Calculated properties

Within r2SCAN meta-GGA, the Ta-W-Ir-Co compound TaWIr₃Co₃ (Amm2) is found to have a lattice parameter along the a axis of 4.316 Å, a unit cell dimension b of 5.404 Å, a c of 9.209 Å, a theoretical density of 17.29 g cm⁻³, a mean nearest-neighbour distance of 2.602 Å and a shortest W–neighbor distance in the first coordination shell of 2.576 Å. ordered Mg₀.₅Cd₀.₅Se (P4̄m2) was studied in HSE06 hybrid DFT, where its lattice parameter along the a axis equals 4.285 Å, its c equals 6.021 Å, its theoretical density equals 4.426 g cm⁻³ and its mean nearest-neighbour distance equals 2.600 Å. the Hf-Ag compound HfAg (P4/nmm) was studied in r2SCAN meta-GGA, where its lattice parameter along the a axis equals 3.415 Å, its c equals 6.593 Å, its theoretical density equals 12.37 g cm⁻³, its mean nearest-neighbour distance equals 2.877 Å, its shortest Ag–neighbor distance in the first coordination shell equals 2.854 Å and its distance from silver to the furthest atom in its first coordination sphere equals 3.465 Å. ordered Ba₃ZnGa₀.₅In₁.₅ (Immm) was studied in r2SCAN meta-GGA (remark: doubtful: the k-mesh, or the interpolation on it, may be too coarse), where its lattice parameter along the a axis equals 5.908 Å, its unit cell dimension b equals 8.410 Å and its c equals 17.71 Å. calcium gold gallium germanide (Ca₂Au₄GaGe₃) (P4̄m2) (-0.5% uniaxial strain along [001]) was studied in r2SCAN meta-GGA, where its lattice parameter along the a axis equals 4.330 Å, its c equals 10.86 Å, its theoretical density equals 9.431 g cm⁻³, its mean nearest-neighbour distance equals 2.696 Å, its shortest Ca–neighbor distance in the first coordination shell equals 3.275 Å and its distance from calcium to the furthest atom in its first coordination sphere equals 3.538 Å. Within r2SCAN+D3(BJ), ordered Hf₀.₅Zr₀.₅SSe (P2/m) is found to have a lattice parameter along the a axis of 6.054 Å, a unit cell dimension b of 3.697 Å, a c of 6.411 Å, a theoretical density of 5.692 g cm⁻³, a mean nearest-neighbour distance of 2.587 Å and a cell angle beta (conventional cell) of 91.03 deg. the Fe-Pd-Ni compound FePd₂Ni (P2/m) (at 12 GPa) was studied in DFT (PBEsol), where its lattice parameter along the a axis equals 4.429 Å, its unit cell dimension b equals 2.629 Å, its c equals 4.538 Å, its theoretical density equals 10.96 g cm⁻³, its mean nearest-neighbour distance equals 2.566 Å and its shortest Pd–neighbor distance in the first coordination shell equals 2.566 Å. chromium rhodium telluride (CrRh₂Te₄) (C2/m) (-2% biaxial strain in the (100) plane) was studied in DFT (PBEsol), where its lattice parameter along the a axis equals 12.89 Å, its unit cell dimension b equals 3.935 Å, its c equals 6.832 Å, its theoretical density equals 8.571 g cm⁻³, its mean nearest-neighbour distance equals 2.634 Å and its shortest Rh–neighbor distance in the first coordination shell equals 2.611 Å. Within r2SCAN meta-GGA, Mg2Au2Ga (Immm) (+1% biaxial strain in the (010) plane) is found to have a lattice parameter along the a axis of 4.301 Å, a unit cell dimension b of 5.534 Å, a c of 7.951 Å, a theoretical density of 8.989 g cm⁻³, a mean nearest-neighbour distance of 2.689 Å and a shortest Mg–neighbor distance in the first coordination shell of 2.848 Å. HfVSb (I4/mmm) (+0.5% biaxial strain in the (110) plane) was studied in r2SCAN meta-GGA, where its lattice parameter along the a axis equals 4.051 Å, its c equals 14.13 Å, its theoretical density equals 10.06 g cm⁻³, its mean nearest-neighbour distance equals 2.805 Å, its shortest Sb–neighbor distance in the first coordination shell equals 2.771 Å and its distance from antimony to the furthest atom in its first coordination sphere equals 2.939 Å. Within r2SCAN meta-GGA, ordered Sn₀.₂₅Ge₀.₅Si₀.₂₅O₂ (Cmmm) (+1.6% uniaxial strain along [010]) is found to have a lattice parameter along the a axis of 6.229 Å, a unit cell dimension b of 6.438 Å, a c of 5.820 Å, a theoretical density of 5.978 g cm⁻³, a mean nearest-neighbour distance of 1.858 Å and a shortest Ge–neighbor distance in the first coordination shell of 1.902 Å. the Ti-W-Rh compound Ti₃W₂Rh (P4/mmm) was studied in r2SCAN meta-GGA, where its lattice parameter along the a axis equals 3.125 Å, its c equals 9.512 Å, its theoretical density equals 10.98 g cm⁻³ and its mean nearest-neighbour distance equals 2.717 Å. Within DFT (PBEsol), ordered Mg₀.₅Zn₀.₅Pb₂SnSe₂S₂ (Pm) is found to have a lattice parameter along the a axis of 7.153 Å, a unit cell dimension b of 4.094 Å, a c of 13.67 Å, a theoretical density of 6.775 g cm⁻³, a mean nearest-neighbour distance of 2.703 Å and a cell angle beta (conventional cell) of 101.5 deg. Within DFT (PBEsol), the Co-Ag-Ru compound Co₄AgRu₅ (P4/mmm) is found to have a lattice parameter along the a axis of 2.593 Å, a c of 18.47 Å, a theoretical density of 11.35 g cm⁻³, a mean nearest-neighbour distance of 2.525 Å, a shortest Ag–neighbor distance in the first coordination shell of 2.593 Å and a distance from silver to the furthest atom in its first coordination sphere of 2.871 Å. Within HSE06 hybrid DFT, ordered LiSrAs₀.₇₅P₀.₂₅ (Pm) (at 1 GPa) is found to have a lattice parameter along the a axis of 7.530 Å, a unit cell dimension b of 4.452 Å, a c of 7.947 Å, a theoretical density of 3.951 g cm⁻³, a mean nearest-neighbour distance of 2.788 Å and a shortest As–neighbor distance in the first coordination shell of 2.637 Å. Sb₂Se₂Te (R3̄m) (+2% uniaxial strain along [11-20]) was studied in HSE06+D3, where its lattice parameter along the a axis equals 4.092 Å, its c equals 29.49 Å, its theoretical density equals 6.088 g cm⁻³, its mean nearest-neighbour distance equals 2.847 Å, its shortest Te–neighbor distance in the first coordination shell equals 3.130 Å and its distance from tellurium to the furthest atom in its first coordination sphere equals 3.136 Å. Experimentally, unstrained Sb2Se2Te (tetradymite type, R-3m) has a = 4.115 Å. tetragonal Rh₂CoSb was studied in DFT (PBEsol), where its lattice parameter along the a axis equals 3.950 Å, its c equals 7.270 Å, its theoretical density equals 11.32 g cm⁻³ and its mean nearest-neighbour distance equals 2.684 Å. Experiment gives it a = 5.71 Å (tetragonally distorted Heusler, axis of the distorted Heusler cell). Ti₄AlN₃ MAX phase was studied in r2SCAN meta-GGA, where its lattice parameter along the a axis equals 2.985 Å, its c equals 23.41 Å, its theoretical density equals 4.788 g cm⁻³ and its mean nearest-neighbour distance equals 2.182 Å. Experiment gives it a = 2.988, c = 23.372 Å (413 MAX phase) and a density of 4.7 g/cm³ (413 MAX phase). C₈H₂₀Cu₂I₂N₄S₄ (P1̄) was studied in HSE06+D3, where its lattice parameter along the a axis equals 7.419 Å, its unit cell dimension b equals 8.101 Å, its c equals 9.372 Å, its theoretical density equals 2.271 g cm⁻³, its mean nearest-neighbour distance equals 1.285 Å and its shortest Cu–neighbor distance in the first coordination shell equals 2.294 Å. As measured, it has a = 7.429, b = 8.076, c = 9.614 Å (single crystal, 296 K, single-crystal X-ray diffraction, on the paper's own axes). Y2Mn3CoPb4 (P-4m2) was studied in r2SCAN meta-GGA (remark: not the ground state; doubtful: two programs disagree under PBEsol), where its lattice parameter along the a axis equals 4.314 Å and its c equals 12.54 Å. the Nb-Pd compound NbPd₂ (Immm) (at 12 GPa) was studied in r2SCAN meta-GGA, where its lattice parameter along the a axis equals 2.773 Å, its unit cell dimension b equals 3.877 Å, its c equals 8.265 Å, its theoretical density equals 11.43 g cm⁻³, its mean nearest-neighbour distance equals 2.752 Å and its shortest Nb–neighbor distance in the first coordination shell equals 2.753 Å. lanthanum iridium silicide (LaIrSi) (P2₁3) was studied in r2SCAN meta-GGA, where its lattice parameter along the a axis equals 6.413 Å, its theoretical density equals 9.048 g cm⁻³, its mean nearest-neighbour distance equals 2.602 Å, its shortest Ir–neighbor distance in the first coordination shell equals 2.337 Å and its distance from iridium to the furthest atom in its first coordination sphere equals 2.337 Å. In experiments on LaIrSi (P213), a = 6.363 Å (diffraction). lead hydride (PbH₄) (C2/c) (at 2 GPa) was studied in HSE06+D3, where its lattice parameter along the a axis equals 8.547 Å, its unit cell dimension b equals 4.206 Å, its c equals 8.516 Å, its theoretical density equals 5.428 g cm⁻³, its mean nearest-neighbour distance equals 1.747 Å and its shortest Pb–neighbor distance in the first coordination shell equals 1.746 Å. calcium gold zinc antimonide (Ca₃Au₂Zn₂Sb₄) (P3̄m1) was studied in r2SCAN meta-GGA, where its lattice parameter along the a axis equals 4.588 Å, its c equals 15.57 Å, its theoretical density equals 6.622 g cm⁻³, its mean nearest-neighbour distance equals 2.857 Å, its shortest Sb–neighbor distance in the first coordination shell equals 2.664 Å and its distance from antimony to the furthest atom in its first coordination sphere equals 2.771 Å.